With HLE17, we obtain for SiCl$_3$ (space group R$\bar{3}$) (-0.8% (0001) biaxial strain) a CBM effective mass of 2.21 m_0. Calculations on Bi$_2$Si$_2$O$_7$ (space group C2/m) (+0.5% (001) biaxial strain) with r²SCAN yield a CBM effective mass of 0.73 m_0. With r²SCAN, we obtain for Al$_3$In$_4$P$_4$As$_3$ (space group R3m) a CBM effective mass of 0.11 m_0. With LDA, we obtain for orthorhombic KCNS a CBM effective mass of 0.79 m_0. Calculations on Bi$_3$SbSTe$_5$ (space group R3m) with vdW-DF yield a CBM effective mass of 0.19 m_0. Calculations on Cd$_4$MgS$_3$Se$_2$ (space group R3m) with SCAN+rVV10 yield a CBM effective mass of 0.14 m_0. Calculations on bismuthinite (Bi2S3) (space group Pnma) (+1.5% biaxial strain in the (100) plane) with r²SCAN+D3(BJ) (remark: doubtful: the result may have an error that comes from the set-up or the analysis) yield a CBM effective mass of 0.55 m_0. As measured, Bi2S3 (Pnma) has an electron mass of 0.76 m_e (polycrystal, 3.4e+19 carriers per cm³, 295 K). Calculations on Zn$_5$SeTe$_4$ (space group I$\bar{4}$) with WC yield a CBM effective mass of 0.08 m_0. With GGA-PBEsol, we obtain for Ag$_6$AsPS$_6$ (space group R3) (at 1 GPa) a CBM effective mass of 0.46 m_0. With GGA-PBEsol, we obtain for B$_7$NP$_6$ (space group I$\bar{4}$m2) (-1.5% (001) biaxial strain) a CBM effective mass of 0.31 m_0. Calculations on 2H-MoTe$_2$ (space group P6$_3$/mmc) with vdW-DF3-opt2 yield a CBM effective mass of 0.50 m_0. Calculations on NbTaLi$_2$O$_6$ (space group R3) with GGA-PBEsol (remark: doubtful) yield a CBM effective mass of 1.20 m_0. With HSE06+D3, we obtain for CS2 (space group Pbcn) (remark: doubtful) a CBM effective mass of 1.52 m_0. With HSE06+D3, we obtain for C$_4$H$_{12}$CuN$_2$O$_4$ (space group P2$_1$/c) (at 2 GPa) (remark: doubtful: two programs disagree under rVV10) a CBM effective mass of 4.74 m_0. Calculations on cubic TaAgO$_3$ (in the KTaO$_3$ lattice) with mBJ+SOC (remark: doubtful) yield a CBM effective mass of 0.60 m_0. With GGA-PBEsol, we obtain for Rb$_{2}$LiNF$_{6}$ (space group Fm-3m, no. 225) a CBM effective mass of 1.81 m_0. With GGA-PBEsol, we obtain for Lu$_2$Mg$_2$O$_5$ (space group P6$_3$/mmc) a CBM effective mass of 0.38 m_0. With optPBE-vdW, we obtain for BiScPb$_2$O$_6$ (space group R$\bar{3}$) (+1.5% uniaxial strain parallel to [0001]) a CBM effective mass of 0.55 m_0. Calculations on C$_{14}$H$_{18}$Br$_2$N$_2$Pd (space group P$\bar{1}$) with GLLB-SC (remark: doubtful) yield a CBM effective mass of 7.11 m_0. With r²SCAN+rVV10+SOC, we obtain for Sn$_2$Ir$_2$SeS (space group Pc) a CBM effective mass of 1.72 m_0. Calculations on GeSnSeTe (space group P6$_3$mc) with GLLB-SC yield a CBM effective mass of 0.33 m_0. Calculations on ZnSnSe$_2$ (space group P6$_3$mc) with r²SCAN+rVV10 yield a CBM effective mass of 0.39 m_0. Calculations on Ga5Al2Sb7 (space group I-4m2) (-2.4% uniaxial strain along [001]) with GGA-PBEsol (remark: doubtful: the gap is so narrow that the bands may be inverted) yield a CBM effective mass of 0.03 m_0. With r²SCAN, we obtain for AuCuRb$_2$I$_6$ (space group I4/mmm) a CBM effective mass of 0.37 m_0.